Simulation summary

DFT (r2SCAN) run on Hf5In in P-62m, no. 189, Ti at the Hf position (next to 10 Hf and 2 In), 1-in-30 replacement finished: a = 5.469 angstrom, unit-cell parameter c = 5.072 angstrom, mean dopant-site bond length (CN = 12) = 3.118 angstrom, change in average atomic volume = -0.604 %
DFT (PBEsol) run on YRhBC in P4/nmm, no. 129, neutral C antisite on the B site, periodic cell with 32 atoms finished: density of states within about 0.4 eV of the Fermi energy = 0.415 states/eV per atom
DFT (r2SCAN) run on Mn2IrCo2PtAl2 in P-4m2, no. 115, Cu at the Ir position, 1-in-4 replacement (remark: doubtful: it includes the strain energy of another functional's geometry) finished: ΔE_sub = 1.33 eV
DFT (PBEsol) run on Sr2InAs2 in Cmc21 (remark: without LO-TO splitting) finished: top zone-centre optical mode = 177 cm^-1
DFT (r2SCAN) run on MnNi2 in I41/amd, no. 141, (001) surface, slab thickness = 10.8 Å finished: net spin moment = 1.69 μ_B/atom
DFT (r2SCAN) run on BeHg3S4 in I-42m, no. 121, (100) surface, slab thickness = 11.2 Å finished: IP = 6.54 eV
PBEsol+DMFT run on K2MnI5 in I4mm, no. 107 finished: largest screened d-shell local moment in the paramagnetic phase = 4.358 μ_B, largest instantaneous d-shell moment m_inst = 4.435 μ_B
r2SCAN+rVV10 run on BeZn3S4 in I-42m, no. 121, (100) surface, slab thickness = 13.1 Å finished: IP = 6.67 eV
hybrid DFT (HSE06) run on Sc6ReO12 in R-3, no. 148, neutral O monovacancy (3-fold site), periodic cell with 38 atoms finished: average outward movement of the atoms coordinating the defect site = 0.180 angstrom, largest atomic shift in the host crystal = 0.674 angstrom
hybrid DFT (HSE06) run on U2Fe2Sn in P4/mbm, no. 127, In at the Sn position, 16.7% In doping (remark: doubtful: the average over energy may be far from the value at the Fermi level itself, and can even change the other way) finished: density of states within about 0.4 eV of the Fermi energy = 0.566 states/eV per atom
HISS run on HfZrSn2Se8 in P3m1, no. 156 finished: calculated largest gap near E_F = 1.393 eV, calculated ε(lowest unoccupied) − ε(highest occupied) = 1.393 eV
HISS run on Cd7Se5Te2 in I-4m2, no. 119, neutral Cd antisite on the Te site, periodic cell with 28 atoms (remark: doubtful) finished: total magnetic moment per cell = 0.000 μ_B
DFT (PBEsol) run on In2Ga2S3Se3 in C2, no. 5, neutral In antisite on the Ga site, periodic cell with 30 atoms finished: density of states within about 0.4 eV of the Fermi energy = 0.233 states/eV per atom
MS1 run on TaNb3Rh12 in Im-3m finished: calculated band gap = 0.00 eV
DFT (r2SCAN) run on Ti5Sn2 in C2/m, no. 12 finished: density of states within about 0.4 eV of the Fermi energy = 1.021 states/eV per atom
AM05 run on Co2PdNi2, (10-11) film, about 9 Å thick (on the ordered crystal's own axes) finished: work function Φ = 4.38 eV
PET-OMat-S (machine-learned potential) run on Au3In2Sb in Cmcm, no. 63 finished: wavenumber of the lowest-lying optical phonon at the Brillouin zone centre (negative if imaginary) = 29.80 cm^-1
DFT (LDA) run on V2Ni13 in P-1, no. 2, neutral Ni monovacancy (site 4 of 7), Ni-rich limit, 30-atom supercell (remark: doubtful: it includes the strain energy of another functional's geometry) finished: ΔE_f = 2.23 eV
r2SCAN+D3(BJ) run on Dion–Jacobson layered perovskite CsSr2Nb3O10, neutral Sr monovacancy, periodic cell with 32 atoms finished: calculated largest gap near E_F = 1.483 eV, calculated ε(lowest unoccupied) − ε(highest occupied) = 0.000 eV
hybrid DFT (HSE06) run on YTiNbIr2 in I-4m2, no. 119, Au at the Ir position, 1-in-10 replacement finished: density of states within about 0.4 eV of the Fermi energy = 0.533 states/eV per atom
r2SCANh run on Cu2AlGaO4 in P2/m, no. 10 finished: calculated band gap = 2.65 eV [experimental value: CuAl0.5Ga0.5O2 (alloy, R-3m): band gap = 2.84 eV (optical absorption)]
DFT (r2SCAN) run on RuPtNi2Al2, (110) surface slab, approximately 8 Å thick, with Cu on the outermost Al sites (remark: doubtful: the cell isn't fully relaxed) finished: net spin moment = 0.26 μ_B/atom
DFT (r2SCAN) run on Si4CGe3 in P3m1, (11-20) surface, 7.4 Å film finished: E_vac − E_CBM = 4.43 eV
DFT (PBEsol) run on CrIrNi in P21/m, no. 11 finished: cell volume per atom = 11.9 Å^3/atom